DFT results

Ca2B2O5 (space group P21/c); r²SCAN (remark: without LO-TO splitting); ω_max(Γ): 1389 cm-1
rhombohedral HoTe₂Tl (space group R3̄m, No. 166); r2SCAN+rVV10 (remark: without LO-TO splitting); ω_max(Γ): 142 cm-1
2H-MoSeS (space group P63mc); r2SCAN+rVV10 (remark: without LO-TO splitting); ω_max(Γ): 442 cm-1; vs lab value: MoSeS (Janus 2H-type monolayer, P3m1): highest zone-centre phonon = 441 cm⁻¹ (monolayer, 298 K, Raman)
ScSnF5 (space group C2/c); r²SCAN (remark: has imaginary modes; without LO-TO splitting); ω_max(Γ): 569 cm-1
monoclinic KLiO₅Si₂ (space group P2₁, No. 4); r²SCAN (remark: without LO-TO splitting); ω_max(Γ): 1099 cm-1
monoclinic BiCaO₃ (space group P2₁/c, No. 14); r²SCAN (remark: has imaginary modes; without LO-TO splitting); ω_max(Γ): 573 cm-1
CaBe2Ge2-type Pd₂Sb₂Sr; r²SCAN (remark: without LO-TO splitting); ω_max(Γ): 178 cm-1
rhombohedral Ba₃NaO₆Sb (space group R3̄c, No. 167); r²SCAN (remark: without LO-TO splitting); ω_max(Γ): 608 cm-1
orthorhombic BiNbO₄ (bismuth niobate) (space group Cmc2₁, No. 36); r²SCAN (remark: has imaginary modes; without LO-TO splitting); ω_max(Γ): 876 cm-1; vs lab value: BiNbO4 (Pnna): highest zone-centre phonon = 894 cm⁻¹ (powder, Raman scattering at room temperature)
CaZr2F10 (space group C2/c); r²SCAN (remark: has imaginary modes; without LO-TO splitting); ω_max(Γ): 628 cm-1
monoclinic F₆GaInTi (space group C2, No. 5); r2SCAN+U+rVV10 (remark: has imaginary modes; without LO-TO splitting); ω_max(Γ): 596 cm-1
orthorhombic MnNaO₄V (space group Pnma, No. 62); r2SCAN+U (remark: without LO-TO splitting); ω_max(Γ): 905 cm-1
orthorhombic Bi₃InS₆ (space group Cmc2₁, No. 36); r2SCAN+rVV10 (remark: without LO-TO splitting); ω_max(Γ): 337 cm-1
FeAl3 (space group P42/mnm); r²SCAN (remark: without LO-TO splitting); ω_max(Γ): 445 cm-1
BaSrRhO3 (space group C2/m); r²SCAN (remark: without LO-TO splitting); ω_max(Γ): 662 cm-1
CuMgZn2Se4 (space group I-42m); r²SCAN (remark: without LO-TO splitting); ω_max(Γ): 281 cm-1
hexagonal Ba₂Mg₂OSb₂ (space group P6₃/mmc, No. 194); r2SCAN+rVV10 (remark: without LO-TO splitting); ω_max(Γ): 637 cm-1
orthorhombic CrSbSe₃ (chromium antimony triselenide) (space group Pnma, No. 62); r2SCAN+rVV10 (remark: without LO-TO splitting); ω_max(Γ): 280 cm-1
GaS (space group P-6m2); r2SCAN+rVV10 (remark: without LO-TO splitting); ω_max(Γ): 366 cm-1; vs lab value: GaS (β, P63/mmc): highest zone-centre phonon = 360.7 cm⁻¹ (293 K, A1g, Raman-active modes, Raman scattering)
tetragonal LaNi₂P₂ (space group I4/mmm, No. 139); r²SCAN (remark: without LO-TO splitting); ω_max(Γ): 326 cm-1
trigonal FeH₆MgRb₂ (space group P3̄m1, No. 164); r²SCAN (remark: without LO-TO splitting); ω_max(Γ): 1563 cm-1
La3Mg2Sb3O14 (space group R-3m); r²SCAN (remark: has imaginary modes; without LO-TO splitting); ω_max(Γ): 756 cm-1
cubic IrO₂ (iridium oxide) (space group Pa3̄, No. 205); r²SCAN (remark: without LO-TO splitting); ω_max(Γ): 686 cm-1; vs lab value: IrO2 (rutile, P42/mnm): highest zone-centre phonon = 752 cm⁻¹ (A1g, highest of Raman-active modes only, Raman scattering)
hexagonal FeH₂KO₆P₂ (space group P6₃mc, No. 186); r2SCAN+U (remark: without LO-TO splitting); ω_max(Γ): 2561 cm-1
monoclinic C₁₂H₁₆K₂N₁₂O₁₆Zn (space group C2/m, No. 12); r2SCAN+rVV10 (remark: without LO-TO splitting); ω_max(Γ): 3451 cm-1
monoclinic MnHC₂O₃ (space group P2₁/c, No. 14); r²SCAN (remark: without LO-TO splitting); ω_max(Γ): 3623 cm-1
monoclinic Pt₂S₆Sn (space group C2/m, No. 12); r2SCAN+rVV10 (remark: without LO-TO splitting); ω_max(Γ): 356 cm-1
rhombohedral O₁₅Sr₅Ti₄Zr (space group R3̄m, No. 166); r²SCAN (remark: has imaginary modes; without LO-TO splitting); ω_max(Γ): 870 cm-1
Ca2Ti3O8 (space group P63mc); r²SCAN (remark: has imaginary modes; without LO-TO splitting); ω_max(Γ): 715 cm-1
AuSe2O5 (space group C2/c); r2SCAN+rVV10 (remark: without LO-TO splitting); ω_max(Γ): 805 cm-1
orthorhombic ErISe (space group Pmmn, No. 59); r2SCAN+rVV10 (remark: without LO-TO splitting); ω_max(Γ): 198 cm-1
Cs3OCl (space group Pnma); r2SCAN+rVV10 (remark: without LO-TO splitting); ω_max(Γ): 318 cm-1